First-principles data

SrSnS3 (Pm-3m) / TM / V/N: 24.7 Å³ per atom
C₁₈H₁₂As₄ (#2) / rVV10 / V/N: 13.1 Å³ per atom
LiSbO3 (R-3c) / r2SCAN+SOC / V/N: 10.4 Å³ per atom; vs expt.: LiSbO3 (Pnna): volume = 10.78 Å³/atom (diffraction)
Ga₂Al₅P₄As₃ (#160), biaxially strained by +1.5% in the (101̄0) plane / HSE / V/N: 21.9 Å³ per atom
Ga₃Al₂N₄P (#160), under an applied pressure of 6 GPa / MACE-MPA-0 (machine-learned potential) / V/N: 12.2 Å³ per atom
Mo₄Al₃ (#69) / GGA-PBEsol / V/N: 15.0 Å³ per atom
Ga₅P₂AsSb₂ (#119), biaxially strained by -2% in the (001) plane / GGA-PBEsol / V/N: 23.2 Å³ per atom
RhSb2 (P21/c), -2.4% uniaxial strain along [100] / r²SCAN / V/N: 21.9 Å³ per atom; vs expt.: unstrained RhSb2 (P21/c): volume = 21.58 Å³/atom (diffraction)
Zn₂Cd₂SSeTe₂ (#38), biaxially strained by -2.4% in the (001) plane / GGA-PBEsol / V/N: 26.6 Å³ per atom
BaSr₂AlO₄F (#140), biaxially strained by -0.8% in the (110) plane / GGA-PBEsol / V/N: 14.4 Å³ per atom
NiTaF₆ (#12) / r2SCAN+rVV10 / V/N: 13.4 Å³ per atom
WAlO₄ (#12) / GGA-PBEsol / V/N: 10.1 Å³ per atom
ScZr4TiGe4 (P4/m) / AM05 / V/N: 18.6 Å³ per atom
Ba₄Sn₃O₁₀ (#139) / r²SCAN / V/N: 15.1 Å³ per atom
Rh₂Cu₃Pt₃ (#21) / r²SCAN / V/N: 13.6 Å³ per atom
anatase (titanium dioxide) / GGA-PBEsol / V/N: 11.4 Å³ per atom; vs expt.: volume = 11.36 Å³/atom (diffraction)
Nb₄B₂TiSe (#187) / r²SCAN / V/N: 15.3 Å³ per atom
chalcostibite copper antimony disulfide (#62), ε_[010] = -3.6%, uniaxial / r²SCAN / V/N: 20.6 Å³ per atom; vs expt.: unstrained CuSbS2 (Pnma): volume = 20.70 Å³/atom (diffraction)
Zn₄Mg₃Se₃Te₄ (#160) / PET-MAD-S 1.6 (machine-learned potential) / V/N: 27.9 Å³ per atom
Rh5CuGa4 (P4/mmm) / r²SCAN / V/N: 13.5 Å³ per atom
Sb₂Se₂Te (#166), ε_[0001] = +1%, uniaxial / rVV10 / V/N: 30.2 Å³ per atom; vs expt.: unstrained Sb2Se2Te (R3m): volume = 28.79 Å³/atom (diffraction)
MnP-type vanadium monosulfide / CHGNet 0.3.0 (machine-learned potential) / V/N: 13.5 Å³ per atom; vs expt.: volume = 14.11 Å³/atom (diffraction)
Heusler TiCu₂Al, biaxially strained by -2.4% in the (111) plane / EAM (force field) / V/N: 14.0 Å³ per atom; vs expt.: unstrained TiCu2Al (Fm-3m): volume = 13.66 Å³/atom (diffraction)
C₇H₁₃ClN₂O₅ (#14) / rVV10 / V/N: 9.0 Å³ per atom; vs expt.: volume = 9.60 Å³/atom (293 K, diffraction)
scandium niobate (ScNbO₄) (#65), ε_[100] = +1.6%, uniaxial / SevenNet-l3i5 (machine-learned potential) / V/N: 12.4 Å³ per atom
Hf₂SnSiO₈ (#44) / r²SCAN / V/N: 11.2 Å³ per atom
SiGe (I-4) / GFN1-xTB (tight binding) / V/N: 23.1 Å³ per atom
hcp argon (#194) / PET-MAD-S 1.6+D3(BJ) (machine-learned potential) / V/N: 37.0 Å³ per atom
Hf2Zr2Se7Te (Cm) / HSE06+D3(BJ) / V/N: 24.4 Å³ per atom
KTlI₂ (#166) / GGA-PBEsol / V/N: 42.2 Å³ per atom
C₇H₉N (#43) / r2SCAN+D4 / V/N: 9.1 Å³ per atom; vs expt.: volume = 9.48 Å³/atom (120 K, diffraction)
gamma-MgH2 (Pbcn), -1.6% uniaxial strain along [010] / HSE / V/N: 9.7 Å³ per atom; vs expt.: unstrained MgH2 (P42/mnm): volume = 10.27 Å³/atom (diffraction)